Computed values

When CdSnMgO<sub>3</sub> (space group Pmm2) is calculated with revTPSS, the volume per atom is 17.4 Å3/atom.
When α-aluminum fluoride (under an applied pressure of 4 GPa) is calculated with PBE0@PBE, the computed min. direct gap is 11.26 eV. As measured, AlF3 (R-3c) at ambient pressure has a band gap of 11.0 eV (approximate value).
When Pb<sub>2</sub>SeTe (space group R-3m) (+1% (0001) biaxial strain) is calculated with PBE, the volume per atom is 32.8 Å3/atom.
We ran PBEsol on Li<sub>2</sub>TaNbO<sub>6</sub> (space group R3) (+2.25% (10-10) biaxial strain) and found that its volume per atom is 11.4 Å3/atom.
When Zn<sub>2</sub>Ni<sub>3</sub>O<sub>5</sub> (space group R-3m) (AFM, alternating (11-20) planes) is calculated with PBEsol+U, the total magnetic moment per atom is 0.00 μ_B/atom.
When Ga5P3As2 (space group R3m) (+0.5% uniaxial strain along [0001]) is calculated with PBEsol, the computed VBM–CBM gap is 1.00 eV. When unstrained GaAs0.4P0.6 (alloy, F-43m) is measured, the band gap is 2.1 eV (300 K).
We ran PBE on CoAg<sub>2</sub>Al<sub>3</sub> (space group P3m1) (-3% [1-100] uniaxial strain) and found that its total magnetic moment per atom is 0.09 μ_B/atom.
When bismuth antimonide (space group P6<sub>3</sub>/mmc) is calculated with PBE+D3(BJ), the enthalpy of formation is 0.08 eV/atom.
When Ba<sub>2</sub>Bi<sub>2</sub>O<sub>5</sub> (space group P2<sub>1</sub>/c) is calculated with PBE (remark: doubtful), the direction-averaged hole mass m<sub>h</sub> (harmonic mean) is 1.191 mₑ.
We ran PBE on a two-dimensional crystal of indium monoselenide and found that its direction-averaged hole mass m<sub>h</sub> (harmonic mean) is 3.051 mₑ.
We ran WC on CrRe<sub>2</sub>O<sub>9</sub> (space group P4/mmm) and found that its computed VBM–CBM gap is 0.00 eV.
We ran PBEsol on Li<sub>2</sub>CoCl<sub>4</sub> (space group Cmmm) (+1% [010] uniaxial strain) and found that its distance from Co to its farthest first-shell neighbor is 2.420 Å and its average transverse strain is -1.381 %.